First-principles data

## Sr3SnSe4 [R3m, No. 160]
r2SCAN+rVV10 results
average volume per atom: 30.1 A^3/atom

## c-BP
hybrid DFT (HSE06) results
average volume per atom: 11.6 A^3/atom
measured: volume = 11.77 Å³/atom (diffraction)

## TbMg [Pm-3m]
DFT (r2SCAN) results
average volume per atom: 27.5 A^3/atom
measured: volume = 27.35 Å³/atom (diffraction)

## Sr(OH)2 [P-3m1, No. 164]
r2SCAN+rVV10 results
average volume per atom: 12.4 A^3/atom